Calculated properties

Crystal  Space group  Case  measured  Method  Enthalpy of formation [eV per atom]
CuIr$_{31}$  Pm-3m, no. 221  no spin  -  r2SCAN  0.01
W2N3  P6322  -  -  r2SCAN  -0.56
rhombohedral yttrium oxyfluoride  R-3m, no. 166  -  formation enthalpy -1235 kJ/mol (powder, 298 K, oxide melt drop solution calorimetry)  r2SCAN  -4.21
AlCrO$_{3}$  R3c, no. 161  -  -  r2SCAN  -2.85
Hf$_{6}$MgN$_{3}$S$_{6}$  Cmc2$_{1}$, no. 36  no spin  -  r2SCAN  -1.78
GaTa$_{4}$Te$_{8}$  R3m, no. 160  -  -  r2SCAN  -0.42
Li5GaAs2S  I-4m2  -  -  r²SCAN+rVV10  -0.96
CaGdLuO$_{4}$  Pnma, no. 62  -  -  r2SCAN  -3.58
hafnium ditelluride (HfTe$_{2}$)  P-3m1, no. 164  -  -  optB86b-vdW  -0.82
Au$_{3}$Pb$_{7}$Pt$_{7}$Sc$_{3}$Sn$_{3}$ThZr$_{6}$  R3m, no. 160  -  -  r²SCAN+rVV10  -0.87
HfPt3  P63/mmc  -  -  r2SCAN  -1.14
LiS$_{2}$Sc  R-3m, no. 166  -  -  r2SCAN  -2.02
IrMo$_{2}$Re  P2$_{1}$/m, no. 11  no spin  -  r2SCAN  -0.04
ZrFe4Al8  I4/mmm  -  -  r2SCAN  -0.38
MnO$_{4}$ScV  P4$_{1}$22, no. 91  -  -  r2SCAN  -2.88
Be$_{3}$N$_{3}$Sc  R-3, no. 148  -  -  r2SCAN  -1.38
Be3N2  P63/mmc  -  formation enthalpy -136.5 kcal/mol (β, hexagonal, 298 K)  HSE06  -1.12
Cd31TcTe24Se8  Cmm2  -  -  r²SCAN+rVV10  -0.52
Fe$_{2}$Ge$_{2}$Yb  I4/mmm, no. 139  -  -  r2SCAN  -0.37
BaLaPtSi$_{3}$  Cmme, no. 67  -  -  r2SCAN  -0.94
Ga$_{3}$S$_{6}$Sb  R3, no. 146  -  -  r²SCAN+rVV10  -0.60
Bi$_{3}$Li$_{8}$Rb$_{4}$  P-3m1, no. 164  -  -  r²SCAN+rVV10  -0.47
ScHf2ZrC2N2  R-3m  -  -  r2SCAN  -1.61
Ga4Ge9P10Te3  Pm-3  -  -  r²SCAN+rVV10  -0.11